Calculated properties

formula, symmetry, system, method, result, lab value
(110)-oriented OsRuB4 surface, Pmm2, 4.9 Å slab, PBE, work function 5.3 eV, -
Li2CuO2, Immm, -, PBEsol, volume 10 Å³ per atom, volume 9.80 Å³/atom (diffraction)
RuWO5, Pmma, "niobium at the tungsten position, substituted fraction x = 1/4", RPBE, density of states within about 0.4 eV of the Fermi level 0.211 states/eV per atom, -
GaAl2P3, P3m1, "(11-20) surface, 3.9 Å film", PBEsol, mean distance to the nearest neighbour 2.288 Å; distance between the film's outermost nuclei 2.334 Å; shortest distance between two atoms 2.282 Å, -
(001)-oriented MoSi2-type AlAu2 surface, -, 17.5 Å slab, PBEsol, surface energy 1.4 J/m², -
Li3AsO4, Pmn21, "neutral oxygen vacancy (site 1 of 3), pure-element reservoirs, 32-atom supercell", r²SCAN, formation energy 3.5 eV, -
AlVC2, R3m, -, LDA, hole mass (harmonic mean over directions) 1.292 m_e, -
L10 NiFe, P4/mmm, -, PBEsol, lattice constant a 2.467 Å; lattice constant c 3.534 Å; density 8.840 g/cm³; mean distance to the nearest neighbour 2.467 Å; shortest distance between two atoms 2.467 Å, "a = 2.533, c = 3.582 Å (tetrataenite, X-ray diffraction); NiFe (tetrataenite, P4/mmm): density 8.28 g/cm³"
ordered W0.75Mo0.25N, Cm, "neutral tungsten vacancy (site 3 of 3), pure-element reservoirs, 24-atom supercell", PBE, formation energy -2.3 eV, -
AlH3, R-3c, "(11-20) surface, 9.0 Å film", revPBE+D3(BJ), electron affinity 4.7 eV, -
NbW, Cmmm, -, LDA, density of states within about 0.2 eV of the Fermi level 0.643 states/eV per atom; mean Fermi velocity 7.336 10⁵ m/s, -
orthorhombic GeSe, -, "2D form, number of layers: 1", HSE06@PBE, theoretical smallest direct gap 1.495 eV, "GeSe (Pnma): smallest direct gap 1.52 eV (nanostructure, 4 layers, diffuse reflectance)"
(11-20)-oriented TaInSe2 surface, P-6m2, 6.8 Å slab, PBEsol, mean distance to the nearest neighbour 2.618 Å; distance between the film's outermost nuclei 5.331 Å; shortest distance between two atoms 2.457 Å, -
Hg4ZnTe5, Imm2, -, PET-OMat-S+D3(BJ) (machine-learned potential), formation energy -0.1 eV per atom, -
(11-20)-oriented GaAlO3 surface, R-3, 4.9 Å slab, PBEsol, mean distance to the nearest neighbour 1.835 Å; distance between the film's outermost nuclei 4.224 Å; shortest distance between two atoms 1.755 Å, -
(100)-oriented MgAlB4 surface, Immm, 6.1 Å slab, PBEsol, surface energy 2.7 J/m², -